According to RS-DDH, Cu₂SiSe₂S in Cmc2₁ has a calculated energy gap of 1.60 eV.

According to SCAN, Bi₂Sc₂Rb₂Te in I4/mmm has a calculated energy gap of 0.00 eV.

At the HISS level, Zn₂La₃N₃P₂ in I4/mmm shows a calculated energy gap of 0.00 eV.

According to LAK, PbSiP₂ in I4̄2d (fixed CdSiP₂ cell) has a calculated energy gap of 0.00 eV.

At the DFT-r2SCAN level, Bi2O2S in Pnnm (+1.5% biaxial strain in the (100) plane, other dimensions held) shows a calculated energy gap of 1.28 eV.

At the DFT-HSE06 level, Hg3ZnSe3Te in Pmm2 shows a calculated energy gap of 0.25 eV.

At the DFT-HSE06 level, BiIn₂IrO₈ in Cmmm shows a calculated energy gap of 1.39 eV.

At the DFT-PBEsol level, Y₂BaO₂ in I4/mmm shows a calculated energy gap of 0.00 eV.

According to DFT-r2SCAN, ScCa₂AsO₆ in Fm3̄m has a calculated energy gap of 4.31 eV.

At the DFT-PBEsol level, Ga₃InSb₃As in R3m (-3% strain applied along the [112̄0] axis) shows a calculated energy gap of 0.00 eV.

At the DFT (LDA) level, Sn2Sb2Te3S2 in Cm shows a calculated energy gap of 0.00 eV.

At the PBEsol+U level, Al₃CrZn₂O₈ in R3̄m shows a calculated energy gap of 3.52 eV.

At the M06-2X level, Ga₃AlIn₂Se₆ in P1̄ (40% unlike-species pairs, P1̄ ordering) shows a calculated energy gap of 3.76 eV.

At the HSE06+D3(BJ) level, C10H8Br2Cl2N2Pt in P-1 (at 2 GPa) shows a calculated energy gap of 3.07 eV.

At the HSE12s level, MgLa2NiIn in P4/mmm (+3% shear strain between [110] and [001]) shows a calculated energy gap of 0.00 eV.

According to DD-r2SCANH, CsZnCdBO3Cl2 in R3 (at 1.5 GPa) has a calculated energy gap of 7.08 eV.

At the DFT (LDA) level, OsRbCsO₄ in I4̄ (78% unlike-species pairs, I4̄ ordering) shows a calculated energy gap of 0.84 eV.

At the HSEsol level, AlAgBaF₆ in P312 (under 1.5 GPa) shows a calculated energy gap of 4.95 eV.

According to DFT-HSE06, AgTi in Pm3̄m has a calculated energy gap of 0.00 eV.

At the DFT-r2SCAN level, SnGe2C3Si2 in P1 (+2.4% biaxial strain in the (001) plane) shows a calculated energy gap of 0.21 eV.

According to r2SCANh, Cd₆S₅Te in R3 (+0.5% strain applied along the [11̄00] axis) has a calculated energy gap of 1.92 eV.

At the DFT-r2SCAN level, Al₃Ga₃N₅As in Pmm2 shows a calculated energy gap of 0.00 eV.

According to TASK, beryllium diphosphide in P2₁/c (+1% (010) biaxial strain) has a calculated energy gap of 1.49 eV.

According to rSCAN, CoPb₂SbO₆ in Fm3̄m (remark: doubtful: the cells may be in different spin or electronic states, so their differences needn't come from the stated change) has a calculated energy gap of 0.00 eV.

At the ωB97X level, RbYbSe2 in P63/mmc (remark: 4f levels left out) shows a calculated energy gap of 7.31 eV.

At the HSE06+D3(BJ) level, α-O in C2/m (-4.5% biaxial strain in the (100) plane, other dimensions held) (remark: doubtful: the cells may differ in a second way, such as a distortion that only some of them made, so their differences needn't come from the stated change) shows a calculated energy gap of 4.06 eV.

At the DFT-r2SCAN level, NpRh2Ge2 in I4/mmm (+4.5% uniaxial strain along [001]) shows a calculated energy gap of 0.00 eV.

At the DFT-PBEsol level, BaSrHf2O6 in R3m (on the lattice of BaSrTi2O6) shows a calculated energy gap of 3.65 eV.

According to HSE06+D3(BJ), GeSe in Pmma (on the lattice of GeS) has a calculated energy gap of 0.00 eV. In the lab, unstrained GeSe (Pnma) shows a band gap of 1.2 eV (optical).

At the mTASK level, 2H-CuAlO2 in P63/mmc (+0.8% uniaxial strain along [11-20]) (remark: doubtful: differences from other cells or methods may come from unequal k-meshes, smearings or other settings) shows a calculated energy gap of 2.65 eV.

According to BEEF-vdW, AlVZnO₄ in Imma (spin-polarized, FM) has a calculated energy gap of 0.00 eV.

According to TASK, Ru₇V in P6̄m2 has a calculated energy gap of 0.00 eV.